[HSE06] t-LaNbO4: computed band gap = 5.74 eV; vs experiment: LaNbO4 (monoclinic fergusonite, C2/c): band gap = 4.35 eV (powder, UV-vis diffuse reflectance)
[LDA] TiSiN2O [Cc], +1% [001] uniaxial strain: computed band gap = 2.36 eV
[HSE06@PBE] MoSSe [P-6m2], P = 1 GPa: computed band gap = 1.14 eV; vs experiment: MoSSe (P3m1): optical gap = 1.68 eV (film, 1 layer, photoluminescence)
[HSE06@PBE] GaAl2PAs2 [P3m1], -1% uniaxial strain along [0001]: computed band gap = 1.95 eV
[PBEsol] HfZr5N6 [P-6m2], sheared by +2.25% between the [0001] and [1-100] axes: computed band gap = 0.00 eV
[PBE] ordered NiGe0.375Si0.625 [Pm]: computed band gap = 0.00 eV
[r²SCAN] GaS, nanosheet: computed band gap = 2.81 eV
[HSE06@PBE] Ag2PbGeSe4 [I-4]: computed band gap = 1.10 eV
[GW (G0W0 from PBEsol)] Li3Sb [Fm-3m], -1.2% (111) biaxial strain: computed band gap = 1.31 eV; vs experiment: unstrained Li3Sb (β, Fm-3m): band gap = 1.25 eV
[LDA] InGaCl2Br2 [C2/m], -2% biaxial strain in the (100) plane: computed band gap = 1.68 eV
[HSE06] 4H-SiC [P63mc], -1.6% biaxial strain in the (11-20) plane: computed band gap = 3.01 eV; vs experiment: unstrained SiC (4H, P63mc): band gap = 3.3 eV
[PBEsol] ordered Hf0.75Zr0.25O2 [P1]: computed band gap = 3.81 eV
[rSCAN] Ca2WTeO8 [I-4]: computed band gap = 3.61 eV
[PBEsol] InGaSeTe, nanosheet, in-plane strain: -1.2%, biaxial: computed band gap = 0.32 eV
[MS2] PbGeO3 [Pm-3m]: computed band gap = 0.00 eV; vs experiment: PbGeO3 (phase not stated): optical gap = 3.94 eV (powder, nanostructure, flower-like microstructures of nanorods 100-300 nm wide, optical absorption edge)
[r²SCAN] HMnO2 [Pnma] (remark: doubtful: the cell's symmetry or starting geometry may have kept it from a lower structure): computed band gap = 0.33 eV